Calculated properties

CrMoW2 [P4/mmm] by DFT (PBEsol) -> volume per atom 14.5 Å^3/atom
InMgRhZr [F-43m] by SevenNet-0 (machine-learned potential) -> ΔEf -0.41 eV/atom
Ga5Al3NSb7 [Pmm2] by r2SCAN meta-GGA -> ΔEf -0.14 eV/atom
magnesium gallium sulfide (MgGa2S4) [R3m] by SevenNet-0 (machine-learned potential) -> VRH shear modulus G 18.28 GPa, polycrystalline Young's modulus (Hill) 50.50 GPa, elastic modulus C11 112.8 GPa, elastic modulus C12 61.23 GPa, elastic modulus C13 44.65 GPa, elastic modulus C33 111.8 GPa
Ge2Mn2Tm [I4/mmm], (110)-plane biaxial strain: -3% by DFT (PBEsol) -> spin polarisation near the Fermi level -78.65 %, largest on-site spin moment 1.889 μ_B, strain energy per atom 24.11 meV/atom, average of the two in-plane principal stresses (tension taken as positive) -8.655 GPa [experimental value: unstrained Ge2Mn2Tm (I4/mmm): ordered moment = 6.63 μB (polycrystal, for Tm, 2 K, neutron powder diffraction)]
FeGaNi2 [P4/mmm], pressure: 2.5 GPa by PBEsol+DMFT -> largest lasting magnetic moment of any d shell in the paramagnetic regime 2.064 μ_B, instantaneous d-shell moment (maximum over sites) 2.421 μ_B
Cl3F3GeSi [C2/m], pressure: 4 GPa by HSE06+D3 -> cell length a 12.38 Å, cell parameter along the b axis 9.017 Å, c-axis lattice parameter 5.562 Å, density ρ 2.830 g/cm^3, mean nearest-neighbour distance 1.851 Å, d_min(Si–first shell) 1.988 Å
MnPtY [Pmma], same cell size and shape as YNiMn by PBEsol+SOC -> density of states within about 0.2 eV of the Fermi energy 0.748 states/eV per atom
AuIrMo [P21/m], same cell size and shape as MoIrNi by r2SCAN+rVV10 -> density of states within about 0.2 eV of the Fermi energy 0.523 states/eV per atom
L10 FeNi, +6.75% shear, axes [001] and [110] by DFT-LDA -> density of states within about 0.2 eV of the Fermi energy 0.761 states/eV per atom, average vF 3.874 10⁵ m/s, spin polarisation near the Fermi level -6.15 %, largest on-site spin moment 2.327 μ_B, strain energy per atom 24.35 meV/atom, τ 11.11 GPa [experimental value: unstrained FeNi (alloy, Fm-3m): ordered moment = 2.6 μB (for Fe, neutron diffuse scattering)]
Cl6KMnNa [P312] by DFT-LDA -> largest on-site spin moment 2.760 μ_B
B2 iron monoaluminide, +2% strain applied along the [110] axis by MS0 (remark: doubtful: the cells may be in different spin or electronic states, so their differences needn't come from the stated change) -> net magnetic moment μ 0.38 μB per atom
Cu2PbTe4Zn [Aem2] by r2SCAN meta-GGA -> density of states within about 0.4 eV of the Fermi energy 0.449 states/eV per atom
MoNbSe6W [P3m1] by HSE06 hybrid DFT -> theoretical band-gap energy 0.00 eV
CoCu2Ni3 [P-3m1] by r2SCAN meta-GGA -> transverse wave speed cT in a polycrystalline solid 3.013 km/s, Debye temperature derived from elastic moduli 452.9 K
Co8Cu2GaIn5 [I4/mmm] by mBEEF (remark: doubtful: it includes the strain energy of another functional's geometry) -> ΔEf 0.12 eV/atom
AgHfZr [Immm] by PET-MAD-S 1.6 (machine-learned potential) -> transverse wave speed cT in a polycrystalline solid 2.154 km/s, Debye temperature derived from elastic moduli 260.1 K
Al8As4GaInP6 [Pm] by WC (remark: doubtful) -> CBM effective mass 0.33 m0
PdCrTe4 [P2/m] by r2SCAN+rVV10 -> volume per atom 25.6 Å^3/atom
In3NiPd2 [P3m1] by v2-sregTM -> density of states within about 0.2 eV of the Fermi energy 0.490 states/eV per atom
BiCd2PRb2 [P4mm] by DFT (PBEsol) -> elastic modulus C44 10.08 GPa, ν (Hill average) 0.257, polycrystalline P-wave velocity 2.674 km/s, transverse wave speed cT in a polycrystalline solid 1.529 km/s, Debye temperature derived from elastic moduli 161.4 K
tetragonal triuranium silicide, (100)-plane biaxial strain: +3.6% by DFT (PBEsol) -> density of states within about 0.2 eV of the Fermi energy 2.380 states/eV per atom, strain energy per atom 45.34 meV/atom, average of the two in-plane principal stresses (tension taken as positive) 10.05 GPa
GeHgLi2S2Se2 [Fmm2], (001)-plane biaxial strain: +2% by DFT (PBEsol) -> CBM effective mass 0.16 m0
ZnGa2SnO6 [R3], +3% uniaxial strain along [11-20] by HSE06 hybrid DFT (remark: doubtful) -> directionally averaged hole effective mass (harmonic mean) 2.200 m0